First-principles data

Formula, Symmetry, System, Functional, Remark, Result, observed
NbMnIrNi, No. 47, -, r2SCAN+rVV10, -, density of states within about 0.2 eV of the Fermi level 0.578 states/eV per atom; mean Fermi velocity 3.943 10⁵ m/s; spin polarisation near the Fermi level -70.59 %; largest spin moment on one atom 3.233 μB, -
NaBO2, C2/c, -, r2SCAN+D3(BJ), -, volume 10.1 Å³ per atom, NaBO2 (R-3c): volume 11.08 Å³/atom (diffraction)
PtCuAl4, R-3m, -, GGA-PBEsol, -, bulk modulus 119 GPa, -
SnPtS2Te2, P2/m, "-3.6% uniaxial strain along [100], other dimensions held", HSE06+D3(BJ), -, computed band gap 0.00 eV, -
CFC-13, No. 36, at p = 8 GPa, MACE-MPA-0+D3(BJ) (machine-learned potential), -, lowest optical phonon at the zone centre (negative if imaginary) 80.99 cm⁻¹, -
Sc4TiO8, No. 12, +1.5% (010) biaxial strain, rev-vdW-DF2, -, computed band gap 2.71 eV, -
Li2RhSb, No. 216, -, HSEsol, -, volume 14.5 Å³ per atom, -
ScPtCd, No. 107, -, r²SCAN, -, "resistivity times mean free path, ρλ (in the basal plane) 15.56 10⁻¹⁶ Ω m²; resistivity times mean free path, ρλ (along c) 44.29 10⁻¹⁶ Ω m²", -
ZnCN2, R-3m, -, PET-MAD-S 1.6 (machine-learned potential), -, elastic constant C44 18.60 GPa; Poisson's ratio (Hill average) 0.358; longitudinal speed of sound in a polycrystal 6.380 km/s; transverse speed of sound in a polycrystal 2.996 km/s; elastic Debye temperature 457.7 K, -
Hf2GaBi3, No. 115, -3% (001) biaxial strain, HSE, -, volume 22.9 Å³ per atom, -
GePTe3, No. 148, "under biaxial strain of +3% in the (0001) plane, other dimensions fixed", vdW-DF3-opt2, without LO-TO splitting, highest zone-center phonon frequency 277 cm⁻¹, -
Sc2AlN, P63/mmc, -, HSE12s, -, density of states within about 0.2 eV of the Fermi level 0.441 states/eV per atom; shear modulus (Hill average) 90.72 GPa; Young's modulus (Hill average) 217.0 GPa; elastic constant C11 241.4 GPa; elastic constant C12 61.10 GPa; elastic constant C13 53.04 GPa, -
In4Al2N3P3, C222, -, MACE-MPA-0 (machine-learned potential), -, shear modulus (Hill average) 33.29 GPa; Young's modulus (Hill average) 89.66 GPa; Poisson's ratio (Hill average) 0.347; Vickers hardness (empirical estimate) 5.026 GPa; longitudinal speed of sound in a polycrystal 5.377 km/s; transverse speed of sound in a polycrystal 2.604 km/s, -
BeAg2SnTe4, No. 121, -, GGA-PBEsol, -, volume 29.4 Å³ per atom, -
zinc-blende boron phosphide, No. 216, -, HSE, doubtful: it includes the strain energy of another functional's geometry, formation energy -0.49 eV per atom, "formation enthalpy -115 kJ/mol (give or take 0.024, from β-rhombohedral boron and white phosphorus, at 298 K, by fluorine combustion calorimetry)"
MgRu2B2, No. 127, -, r2SCAN+SOC, -, formation energy -0.27 eV per atom, -